Computed values

Q: What does r²SCAN0 give for Mg4SSe2Te (C2/m)?
A: The theoretical smallest direct gap is 2.865 eV.

Task: estimate the DFT-HSE06 result for K2GaH5 (P4/mmm).
Answer: theoretical smallest direct gap 2.526 eV and hole mass (harmonic mean over directions) 0.733 m_e

Task: estimate the DFT-HSE06 result for Pb5SSe3Te (I4mm) (-0.75% uniaxial deformation along [001]).
Answer: theoretical smallest direct gap 0.791 eV, energy relative to the unstrained cell 0.259 meV/atom and uniaxial stress, positive in tension -0.382 GPa

Task: estimate the DFT-HSE06 result for PtTeBr2 (P21/m).
Answer: theoretical smallest direct gap 1.956 eV

Task: estimate the GW (G0W0 from PBEsol) result for delta-GaSe (P63mc) (+2% uniaxial strain along [11-20], other dimensions held).
Answer: theoretical smallest direct gap 1.653 eV
Experiment gives GaSe (P63mc) a band gap of 3.5 eV (film, 1 layer, 77 K, scanning tunnelling spectroscopy).

Task: estimate the DD-r²SCANH result for ZrGeO4 (Cmmm) (+1.6% biaxial strain in the (010) plane, other dimensions held).
Answer: theoretical smallest direct gap 3.561 eV

Q: What does DFT-HSE06 give for fergusonite lanthanum orthoniobate (C2/c)?
A: The theoretical smallest direct gap is 5.434 eV.
In experiments on it, the optical gap is 4.35 eV (from a fit that allows for excitons, at an unstated temperature, by diffuse reflectance, on a powder).

Q: What does DFT-HSE06 give for KBiSSe (R3m)?
A: The theoretical smallest direct gap is 2.306 eV.

Q: What does r²SCANh+SOC give for Ba4N2HBr (R-3m)?
A: The theoretical smallest direct gap is 1.984 eV.

Task: estimate the DFT-r2SCAN result for SnSiO3 (R-3).
Answer: theoretical smallest direct gap 3.492 eV

Task: estimate the DFT-r2SCAN result for NaBO2 (sodium metaborate) (Cmc21) (+1.5% uniaxial deformation along [010]).
Answer: theoretical smallest direct gap 4.852 eV

Q: What does DFT-r2SCAN give for Ga3AsSb2 (P3m1) (at 8 GPa) (remark: doubtful: the gap is so narrow that the bands may be crossed or inverted)?
A: The theoretical smallest direct gap is 0.023 eV.

Q: What does sX-LDA give for CdBe7S5Se3 (P3m1)?
A: The theoretical smallest direct gap is 2.514 eV.

Q: What does DFT-HSE06 give for K2Na2PbO4 (C2/m)?
A: The theoretical smallest direct gap is 2.431 eV.

Task: estimate the HSE12 result for RbYLuF7 (Amm2).
Answer: theoretical smallest direct gap 9.356 eV

Task: estimate the DFT-HSE06 result for ordered In0.25Al0.75N (Pm) (+2% biaxial strain parallel to (010), zero out-of-plane strain).
Answer: theoretical smallest direct gap 3.040 eV

Q: What does GLLB-SC give for Mg2NF (I41/amd) (+2% biaxial strain in the (110) plane)?
A: The theoretical smallest direct gap is 4.616 eV.

Task: estimate the HSEsol+SOC result for InAl4SbAs4 (R3m) (biaxially strained by +0.5% in the (11-20) plane).
Answer: theoretical smallest direct gap 1.125 eV, energy relative to the unstrained cell 0.561 meV/atom and mean in-plane stress, positive in tension 0.722 GPa

Q: What does r²SCANh give for MgSiAs2 (magnesium silicon arsenide) (Pna21)?
A: The theoretical smallest direct gap is 2.449 eV.
Experiment gives MgSiAs2 (I-42d) a band gap of 1.83 eV.

Q: What does DFT-HSE06 give for Cu4TiTe4 (I-42m)?
A: The theoretical smallest direct gap is 1.843 eV.

Task: estimate the DFT-PBEsol result for NaYO2 (sodium yttrium oxide) (P63/mmc) (+2% strain along the [11-20] axis, no transverse cell relaxation).
Answer: theoretical smallest direct gap 3.896 eV

Task: estimate the WC result for YSc2Ga3N6 (P-3m1).
Answer: theoretical smallest direct gap 0.807 eV

Task: estimate the M06-SX result for La2Hf2O7 (LHO) (C2/m).
Answer: theoretical smallest direct gap 5.839 eV

Q: What does DFT-r2SCAN give for GaB3Sb3As (Pmm2)?
A: The theoretical smallest direct gap is 0.735 eV.